First-principles data

compound	symmetry	case	method	remark	result	expt.
Ca3In2O6	I4/mmm	-	DFT-HSE06	-	E_form -2.17 eV/atom	-
ReB2-type osmium diboride	-	-	DFT-r2SCAN	-	volume per atom 9.0 A^3/atom	OsB2 (Pmmn): volume = 9.18 Å³/atom (diffraction)
CsKBr2	Fm-3m	-	DFT (LDA)	without LO-TO splitting	maximum zone-center phonon frequency (no LO-TO splitting) 91 cm⁻¹	-
CaS2 (calcium disulfide)	I4/mcm	-	DFT (LDA)	-	Debye temperature from elastic constants 465.8 K	-
SrCdZn	P4/nmm	-	DFT-HSE06	without LO-TO splitting	maximum zone-center phonon frequency (no LO-TO splitting) 130 cm⁻¹	-
ZnSnP2 (zinc tin phosphide)	P-4m2	-	PET-MAD-S 1.6 (machine-learned potential)	-	average lattice thermal conductivity at room temperature 43.12 W m⁻¹ K⁻¹; κ_lat ⊥ c at room temperature 44.90 W m⁻¹ K⁻¹; κL along the c axis at room temperature 39.57 W m⁻¹ K⁻¹; directionally averaged lattice thermal conductivity at room temperature without isotope scattering 51.74 W m⁻¹ K⁻¹	ZnSnP2 (I-42d): thermal conductivity = 4.2 W/(m K) (polycrystal, 300 K, flash thermal diffusivity)
CdSn3O4	Amm2	+2% biaxial strain in the (001) plane, other dimensions held	rVV10	without LO-TO splitting	maximum zone-center phonon frequency (no LO-TO splitting) 445 cm⁻¹	-
BaHfAs2O8	C2/m	-	HLE17	doubtful	electron effective mass 1.00 m_e	-